B1 hafnium nitride, ε_biax = +2% in the (111) plane | MS-PBEl | density of states N(E) averaged over approximately E_F ± 0.2 eV: 0.295 states/eV per atom | mean Fermi velocity ⟨v_F⟩: 10.94 10⁵ m/s | direction-averaged Drude plasma frequency: 9.094 eV | Drude plasma frequency for light polarized in the basal plane: 9.100 eV | unscreened plasma frequency along c: 9.082 eV | direction-averaged resistivity scaling figure of merit (ρ_0λ): 6.885 10⁻¹⁶ Ω m²; vs experimental value: HfN (Fm-3m): plasma energy = 8.01 eV (film, 295 K, Drude-Lorentz fit to published optical spectra), plasma energy = 8.09 eV (film, 295 K, Drude-Lorentz fit to published optical spectra)
Pd2Cu3In3 [P-62m] | DFT (r2SCAN) | density of states N(E) averaged over approximately E_F ± 0.2 eV: 0.203 states/eV per atom
Ti2BTe [R-3m, No. 166] | hybrid DFT (HSE06) | density of states N(E) averaged over approximately E_F ± 0.2 eV: 0.452 states/eV per atom | mean Fermi velocity ⟨v_F⟩: 4.715 10⁵ m/s
TiZnBi [I4/mmm], +3.6% shear strain between [110] and [001] | hybrid DFT (HSE06) | density of states N(E) averaged over approximately E_F ± 0.2 eV: 0.415 states/eV per atom | total energy per atom referenced to zero strain: 3.702 meV/atom | shear stress σ_s: 1.621 GPa
α-ThSi2-type lanthanum disilicide [I4_1/amd, No. 141] | hybrid DFT (HSE06) | density of states N(E) averaged over approximately E_F ± 0.2 eV: 0.334 states/eV per atom
Ti2Ag [I4/mmm, No. 139] | DFT (r2SCAN) | density of states N(E) averaged over approximately E_F ± 0.2 eV: 0.611 states/eV per atom | mean Fermi velocity ⟨v_F⟩: 3.723 10⁵ m/s | direction-averaged Drude plasma frequency: 3.980 eV | Drude plasma frequency for light polarized in the basal plane: 3.695 eV | unscreened plasma frequency along c: 4.497 eV | direction-averaged resistivity scaling figure of merit (ρ_0λ): 14.59 10⁻¹⁶ Ω m²
Ba3CoO6 [C2/m, No. 12], lattice fixed to that of Ba3IrO6 | DFT-PBEsol | density of states N(E) averaged over approximately E_F ± 0.2 eV: 0.658 states/eV per atom | spin polarization near the Fermi level: -97.88 %
MgSc2Ga [P4/mmm, No. 123] | hybrid DFT (HSE06) | density of states N(E) averaged over approximately E_F ± 0.2 eV: 0.587 states/eV per atom | mean Fermi velocity ⟨v_F⟩: 3.704 10⁵ m/s | polycrystalline shear modulus in the Voigt-Reuss-Hill approximation: 40.96 GPa | Hill Young's modulus E_H: 102.0 GPa | single-crystal elastic constant C11: 125.3 GPa | single-crystal elastic constant C12: 15.89 GPa
InCu2Sn4 [R-3m, No. 166], ε_biax = +2% in the (11-20) plane | DFT (r2SCAN) | density of states N(E) averaged over approximately E_F ± 0.2 eV: 0.382 states/eV per atom | total energy per atom referenced to zero strain: 4.440 meV/atom | ⟨σ_∥⟩ (tension positive): 1.577 GPa
Ru2Cu [P-6m2] | DFT (r2SCAN) | density of states N(E) averaged over approximately E_F ± 0.2 eV: 0.655 states/eV per atom | spin polarization near the Fermi level: 3.96 % | highest spin moment of any atom: 0.996 μB
VRh2Ni [P4/mmm], on the lattice of TiRh2Ni | LDA+SOC | density of states N(E) averaged over approximately E_F ± 0.2 eV: 1.050 states/eV per atom | highest spin moment of any atom: 0.000 μB
NaPVO4 [I-4, No. 82], lattice fixed to that of NaBVO4 | r2SCAN+D3(BJ) (remark: doubtful: the run may have ended in a false, metastable or unconverged electronic or spin state) | density of states N(E) averaged over approximately E_F ± 0.2 eV: 0.583 states/eV per atom | spin polarization near the Fermi level: 100 %
HfNi2B2 [I4/mmm] | r2SCAN+rVV10 | density of states N(E) averaged over approximately E_F ± 0.2 eV: 0.507 states/eV per atom
Pt2Se3Te [P3m1], +1% uniaxial strain along [1-100] | r2SCAN+rVV10 | density of states N(E) averaged over approximately E_F ± 0.2 eV: 0.266 states/eV per atom
AgCuGa [Cc, No. 9] | DFT (LDA) | density of states N(E) averaged over approximately E_F ± 0.2 eV: 0.284 states/eV per atom
SrPb2Bi [P4/mmm, No. 123], (110) plane strained biaxially by +1.6%, remaining dimensions unchanged | DFT (r2SCAN) (remark: doubtful) | density of states N(E) averaged over approximately E_F ± 0.2 eV: 0.574 states/eV per atom